- Pb2HfTiO6 (P4mm), -0.75% biaxial strain in the (100) plane: PBE crystallographic density D_x 8.898 g/cc, average nearest-neighbor distance ⟨d_NN⟩ 2.058 Å, shortest O–neighbor distance in the first coordination shell 1.764 Å, distance from O to its farthest first-shell neighbor 2.082 Å, out-of-plane strain normal to (100) 0.487 %
- W3MoGeSi7 (Cm), +3.6% biaxial strain in the (001) plane, other dimensions held: SevenNet-l3i5 (machine-learned potential) strain-induced change in total energy 49.09 meV atom⁻¹, ⟨σ_∥⟩ (tension positive) 14.24 GPa
- NbTiV2O8 (Imm2): LDA electronic DOS in a window of about ±0.4 eV centered on the Fermi energy 0.418 states/eV per atom, spin polarization near E_F 55.34 %, largest atomic spin magnetic moment 0.975 Bohr magnetons
- SrPbSe2 (R-3m), on the lattice of CaPbSe2: WC calculated bandgap 1.32 eV
- InAsAl2P4 (P3m1): PBEsol (remark: doubtful) electronic DOS in a window of about ±0.2 eV centered on the Fermi energy 0.149 states/eV per atom
- CdCuAl4O8 (F-43m): LDA (remark: doubtful) electronic DOS in a window of about ±0.4 eV centered on the Fermi energy 0.253 states/eV per atom, spin polarization near E_F -69.68 %
- ordered Ge0.5Si0.5O2 (C2221): PBEsol (remark: without LO-TO splitting) highest phonon wavenumber at q = 0 (without LO–TO splitting) 1094 cm⁻¹
- AlScO3 (P3m1): PBEsol calculated bandgap 3.51 eV
- Al3PAs2 (Cmc21): GFN1-xTB (tight binding) V/N 21.5 A^3/atom
- YGdCuO4 (Cmcm): PBEsol electronic DOS in a window of about ±0.4 eV centered on the Fermi energy 0.126 states/eV per atom, spin polarization near E_F 12.27 %, largest atomic spin magnetic moment 6.767 Bohr magnetons
- Al3PNSb (Imm2): PBE crystallographic density D_x 3.604 g/cc, average nearest-neighbor distance ⟨d_NN⟩ 2.228 Å, cell parameter a 3.673 Å, lattice parameter b 3.861 Å, cell parameter along the c axis 16.09 Å, mean radius of the first coordination shell around the aluminum site 2.253 Å
- niobium disulfide (P-3m1), +3% biaxial strain in the (0001) plane: GFN1-xTB (tight binding) lowest q = 0 optical phonon frequency ν_opt (minus sign if imaginary) 113.5 cm⁻¹
- InGaMgO4 (R3m), +3.6% shear strain between [1-100] and [0001]: LDA average nearest-neighbor distance ⟨d_NN⟩ 1.961 Å, shortest Mg–neighbor distance in the first coordination shell 1.953 Å, distance from Mg to its farthest first-shell neighbor 1.973 Å
- Na2MnNiF6 (R-3): r2SCAN calculated E_CBM − E_VBM over the mesh k-points only (may exceed the true E_g, taken as 0 if below 0.1 eV) 2.70 eV
- potassium hexachlorotantalate(IV) (Fm-3m), at 0.5 GPa: PET-OMAD-S (machine-learned potential) V/N 25.3 A^3/atom; vs expt.: K2TaCl6 (Fm-3m) at ambient pressure: volume = 27.72 Å³/atom (293 K, diffraction)
- LiAg3Cl4 (C2/m), +1.5% biaxial strain in the (001) plane: PBE cell parameter a 13.15 Å, lattice parameter b 3.930 Å, cell parameter along the c axis 6.677 Å, crystallographic density D_x 4.620 g/cc, average nearest-neighbor distance ⟨d_NN⟩ 2.703 Å, shortest Li–neighbor distance in the first coordination shell 2.649 Å
- AgTe3 (Im-3m), -1.5% uniaxial strain along [111]: MACE-MPA-0 (machine-learned potential) V/N 28.9 A^3/atom; vs expt.: unstrained AgTe3 (R3m): volume = 28.44 Å³/atom (diffraction)
- famatinite-type Cu3AsSe4, at 1.5 GPa: WC electronic DOS in a window of about ±0.2 eV centered on the Fermi energy 0.282 states/eV per atom
- layered perovskite Sr2RuO4 (I4/mmm), -2% uniaxial strain along [100]: PET-OMat-S (machine-learned potential) V/N 13.9 A^3/atom; vs expt.: unstrained Sr2RuO4 (I4/mmm): volume = 13.63 Å³/atom (295 K, diffraction)
- ZnSnSeTe (P-6m2): LDA E_form -0.11 eV/atom
- ordered In0.8Al0.2Sb (Imm2), at 2 GPa: PBE calculated bandgap 0.28 eV
- PbSb2Te4 (R-3m), +1.5% biaxial strain in the (0001) plane: rev-vdW-DF2 V/N 33.7 A^3/atom
- emplectite (CuBiS2), +3.6% biaxial strain in the (001) plane: PET-OMat-S (machine-learned potential) strain-induced change in total energy 10.19 meV atom⁻¹, ⟨σ_∥⟩ (tension positive) 1.969 GPa
- B1 cadmium sulfide: SevenNet-0 (machine-learned potential) V/N 20.9 A^3/atom; vs expt.: CdS (F-43m): volume = 24.81 Å³/atom (diffraction)